Calculated properties

At the GW (G₀W₀@LDA) level, trigonal Al$_{3}$SbAs$_{2}$ (P3m1, no. 156) shows a computed E$_{g}$ (direct) of 0.993 eV.

According to DFT (PBEsol), tetragonal La$_{3}$Ti$_{2}$RuO$_{9}$ (P4/mmm, no. 123) has a DOS within ~0.4 eV of E$_{F}$ of 0.350 states/eV per atom.

At the DFT (PBEsol) level, orthorhombic GaB$_{2}$N$_{3}$ (Imm2, no. 44) (-0.8% biaxial strain in the (001) plane) shows a static dielectric constant ε$_{0}$ of 9.

At the DFT (PBEsol) level, L12 NbZn3 (Pm-3m) shows an incompressibility of 139 GPa.

At the SevenNet-l3i5 (machine-learned potential) level, Hf2TaMoSi4 (Pmm2) (remark: doubtful: it relaxed to a cell whose proportions differ from the given one's by over 8%; without LO-TO splitting) shows an ω$_{max}$(Γ) of 400 cm^-1.

At the HSE06@PBE level, tetragonal Sr$_{2}$H$_{2}$ClBr (P4mm, no. 99) (+1.6% uniaxial strain along [100], other dimensions held) shows a computed band gap E$_{g}$ of 5.1 eV.

According to DFT (PBEsol), monoclinic CoPt$_{2}$Ni (Cm, no. 8) (-1% uniaxial strain along [100]) has a net magnetic moment μ of 0.8 μ_B/atom.

According to DFT (r2SCAN), trigonal Sc$_{2}$InN$_{3}$ (P$\bar{3}$m1, no. 164) has a frequency of the lowest Γ-point optical mode (negative values denote imaginary frequencies) of 123.5 cm^-1, a mean high-frequency relative permittivity of 8.377, a n$_{avg}$ (long-wavelength limit, mean over directions) of 2.894 and a refractive index difference n$_{e}$ − n$_{o}$ of -0.048.

According to SevenNet-0 (machine-learned potential), trigonal HfSiC$_{2}$ (P3m1, no. 156) has a volume per atom of 13 Å^3/atom.

According to DFT (PBEsol), monoclinic MgZn$_{3}$O$_{4}$ (Cm, no. 8) (at 2.5 GPa) has a computed E$_{g}$ (direct) of 1.269 eV. Experiment gives MgZn3O4 (alloy, P63mc) a band gap of 3.83 eV (film, optical absorption).

At the DFT (r2SCAN) level, hexagonal MoReS$_{2}$Te$_{2}$ (P$\bar{6}$m2, no. 187) shows a DOS within ~0.2 eV of E$_{F}$ of 0.435 states/eV per atom.

At the SevenNet-l3i5+D3(BJ) (machine-learned potential) level, orthorhombic MgZnHgTe$_{3}$ (Imm2, no. 44) (-2% biaxial strain in the (001) plane) shows a volume per atom of 32 Å^3/atom.

According to DFT (PBEsol), 3R-AgAlO$_{2}$ (-1.2% uniaxial strain along [0001]) (remark: without LO-TO splitting) has an ω$_{max}$(Γ) of 713 cm^-1. In experiments on unstrained AgAlO2 (3-layer polytype, R-3m), the highest zone-centre phonon is 711 cm⁻¹ (powder, Raman).

According to DFT (PBEsol), tetragonal BaSrTi$_{2}$O$_{6}$ (I4mm, no. 107) (remark: without LO-TO splitting) has an ω$_{max}$(Γ) of 792 cm^-1.

According to PET-OMAD-S (machine-learned potential), orthorhombic Sc$_{2}$InGaN$_{4}$ (Pmm2, no. 25) (+1% biaxial strain in the (001) plane) has a strain-induced change in total energy of 2.849 meV/atom and a mean in-plane normal stress in the tension-positive convention of 4.053 GPa.

At the PBE+D3(BJ) level, tetragonal In$_{2}$SbBi (P4mm, no. 99) (-2.4% biaxial strain in the (110) plane) shows a volume per atom of 28 Å^3/atom.